crystal, space group, functional, remark, formation energy per atom [eV/atom], observed
tetragonal LiBa₂CuO₄, P4/mmm, RPA@r2SCAN, -, -2.03, -
rhombohedral CsBiSTe, R3m, r2SCAN+SOC, -, -0.74, -
CsTlSnCl5Br, Imm2, r2SCAN meta-GGA, -, -1.48, -
chalcopyrite MgGeSb₂, -, TM, -, -0.02, -
Au2TeS, Cmc21, r2SCAN meta-GGA, doubtful: it relaxed to a cell whose proportions differ from the given one's by over 8%, 0.05, -
orthorhombic Au₃Ga₂B, Pmm2, r2SCAN+SOC, doubtful: it includes the strain energy of another functional's geometry, 0.23, -
trigonal ScPd₂Ga₂, P3̄m1, revTPSS, -, -0.69, -
scheelite-type SrMoO4, I41/a, GGA-PBEsol, -, -2.61, formation enthalpy = -370.3 kcal/mol (298 K)
tetragonal PbGe₂SSeTe, I4mm, GAM, -, -0.17, -
orthorhombic ordered In₀.₇₅Ga₀.₂₅P, Pmm2, PET-MAD-S 1.6 (machine-learned potential), -, -0.40, -
tetragonal AgInTe₂, P4̄m2, r2SCAN meta-GGA, -, -0.37, "AgInTe2 (I-42d): formation enthalpy = -115.1 kJ/mol (powder, 298 K, solid-state EMF at 420-489 K)"
orthorhombic Al₅NAs₄, Imm2, r2SCAN meta-GGA, -, -0.65, -
ZnInGaS4, I-4, r2SCAN meta-GGA, -, -0.87, -
tetragonal Nb₂PtPd, P4/mmm, r2SCAN meta-GGA, -, -0.52, -
trigonal Ti₄Si₂CN, P3̄m1, optB86b-vdW, -, -1.10, -
trigonal MgLaZn₂Ge₂, P3̄m1, SCAN, doubtful: it includes the strain energy of another functional's geometry, -0.49, -
rhombohedral Ni₂PdCu₃P₆, R3̄, PET-OMat-S (machine-learned potential), -, -0.15, -
tetragonal ordered Sr₁.₅Ca₀.₅SO, P4/mmm, rSCAN, -, -2.45, -
orthorhombic Al₂Co₃RhNi₂, Fmmm, r2SCAN meta-GGA, doubtful: the cell isn't fully relaxed, -0.32, -
tetragonal Sr₂AlNbO₆, I4/m, DFT-LDA, doubtful: it includes the strain energy of another functional's geometry, -3.42, -
rhombohedral Lu₂PbBr₂, R3̄m, rVV10, -, -1.20, -
SnSi5C6, P3m1, GGA-PBEsol, -, -0.01, -
orthorhombic LuGeNO₂, Imma, r2SCAN meta-GGA, -, -1.97, -
orthorhombic Y₂Ir₂Cu, Immm, AM05, doubtful: it includes the strain energy of another functional's geometry, -0.59, -